First-principles data

1. Mg2CdZnS4 (space group Cm): DFT (PBEsol) formation energy from the elements -1.06 eV per atom
2. Sr-åkermanite (strontium magnesium disilicate): DFT (r2SCAN) formation energy from the elements -3.29 eV per atom; vs measured: formation enthalpy -921.74 kcal/mol (298 K)
3. TaNbGa6 (space group P4/mmm): WC (remark: doubtful: it includes the strain energy of another functional's geometry) formation energy from the elements -0.28 eV per atom
4. Li3VTe4 (space group Pm-3m): LAK (remark: doubtful: it includes the strain energy of another functional's geometry) formation energy from the elements 0.03 eV per atom
5. GaSbSeTe2 (space group R3m): PBE+D3(BJ) formation energy from the elements -0.21 eV per atom
6. Cu3Au-type PtCu3: r2SCAN+SOC formation energy from the elements -0.15 eV per atom; vs measured: formation enthalpy -43.2 kJ/mol
7. ZnPt2In3 (space group R3m): DFT (PBEsol) (remark: doubtful: it includes the strain energy of another functional's geometry) formation energy from the elements -0.40 eV per atom
8. AgAu2In (space group F-43m): SevenNet-0 (machine-learned potential) formation energy from the elements -0.08 eV per atom
9. Cd3InAlO6 (space group R3m): DFT (r2SCAN) (remark: doubtful: it includes the strain energy of another functional's geometry) formation energy from the elements -1.56 eV per atom
10. CeHfO4 (space group C2/c): DFT (PBEsol) formation energy from the elements -3.55 eV per atom
11. indium fluoride (space group Fm-3m): WC formation energy from the elements -2.12 eV per atom; vs measured: InF3 (R-3c): formation enthalpy -1189 kJ/mol, or -3.081 eV/atom
12. TaFe2 (space group Fd-3m): MACE-MPA-0 (machine-learned potential) formation energy from the elements -0.21 eV per atom; vs measured: TaFe2 (P63/mmc): formation enthalpy -57.8 kJ/mol, or -0.2 eV/atom
13. MgSiCSe (space group R3m): DFT (PBEsol) formation energy from the elements 0.18 eV per atom
14. CoPd2NiGe4 (space group Pm): MACE-MPA-0 (machine-learned potential) formation energy from the elements -0.36 eV per atom
15. tistarite (titanium(III) oxide): DFT (PBE) (remark: doubtful: it includes the strain energy of another functional's geometry) formation energy from the elements -2.86 eV per atom; vs measured: formation enthalpy -1521.6 kJ/mol, or -3.1541 eV/atom (298 K)
16. Ga5AlP6 (space group P3m1): DFT (PBEsol) formation energy from the elements -0.43 eV per atom